cuprite-type Ag2O [Pn-3m, no. 224] by LDA (remark: doubtful) => formation energy per atom -0.13 eV per atom [expt.: formation enthalpy -30.6 kJ/mol (298 K)]
Sc4Al3Ru [Im-3m, no. 229] by r²SCAN => formation energy per atom -0.56 eV per atom
WMo3S8 [Cm], sheet, 1 layer by PBE+D3(BJ) => formation energy per atom -0.90 eV per atom
AuSe [C2/m, no. 12] by GGA-PBE (remark: doubtful: it includes the strain energy of another functional's geometry) => formation energy per atom -0.07 eV per atom [expt.: formation enthalpy -8.361 kJ/mol (powder, 298.15 K, EMF of solid-state galvanic cells)]
Al5PAs4 [I-4m2, no. 119] by GGA-PBEsol => formation energy per atom -0.46 eV per atom
MgCuAg [Imma, no. 74] by r²SCAN (remark: doubtful: it includes the strain energy of another functional's geometry) => formation energy per atom -0.04 eV per atom
CrSBr [Pmmn], sheet, 1 layer by LDA => formation energy per atom -0.95 eV per atom
Pt4O4SeS3 [P3m1, no. 156] by LDA (remark: doubtful: it includes the strain energy of another functional's geometry) => formation energy per atom -0.52 eV per atom
Cs2AgBi [Cmcm, no. 63] by SevenNet-0 (machine-learned potential) (remark: doubtful: it relaxed to a cell whose proportions differ from the given one's by over 8%) => formation energy per atom -0.35 eV per atom
InGaS2 [Pmn21, no. 31] by r²SCAN => formation energy per atom -0.69 eV per atom
ZrSnN2Cl2, two-dimensional structure by GGA-PBEsol => formation energy per atom -1.09 eV per atom
PdAu [P-6m2, no. 187] by GGA-PBEsol => formation energy per atom -0.04 eV per atom
Hf3ZrP4I4 [P3m1, no. 156] by MACE-MPA-0+D3(BJ) (machine-learned potential) => formation energy per atom -0.94 eV per atom
B3N2P [P3m1, no. 156] by LDA (remark: doubtful: it includes the strain energy of another functional's geometry) => formation energy per atom -0.72 eV per atom
Al6P5As [R3] by PET-OMAD-S (machine-learned potential) => formation energy per atom -0.54 eV per atom
Cu2In2SSe3 [C2] by GGA-PBEsol => formation energy per atom -0.40 eV per atom
Ni3Sb4 [C2/m, no. 12] by GGA-PBE (remark: doubtful: it includes the strain energy of another functional's geometry) => formation energy per atom -0.13 eV per atom
Ta2O5 [Cmmm, no. 65] by r²SCAN (remark: doubtful: it includes the strain energy of another functional's geometry) => formation energy per atom -3.10 eV per atom [expt.: Ta2O5 (β): formation enthalpy -489 kcal/mol (powder, 298.15 K, combustion bomb calorimetry)]
Be3Y2As4 [P-6m2, no. 187] by WC => formation energy per atom -0.50 eV per atom
WMoTe4 [Pmn21, no. 31], two-dimensional structure, 1 layer by MACE-MPA-0 (machine-learned potential) (remark: doubtful: it includes the strain energy of another functional's geometry) => formation energy per atom -0.20 eV per atom
Co2Ni4P3 [Amm2] by GGA-PBE => formation energy per atom -0.52 eV per atom
RuCuAl2 [Cmme, no. 67] by GGA-PBE => formation energy per atom -0.49 eV per atom
SrMgInAg [I4/mmm, no. 139] by GGA-PBE (remark: doubtful: it includes the strain energy of another functional's geometry) => formation energy per atom -0.15 eV per atom
Hf3ZrS4Se4 [P3m1, no. 156], two-dimensional structure, 1 layer by PET-OMat-S (machine-learned potential) (remark: doubtful: it includes the strain energy of another functional's geometry) => formation energy per atom -1.46 eV per atom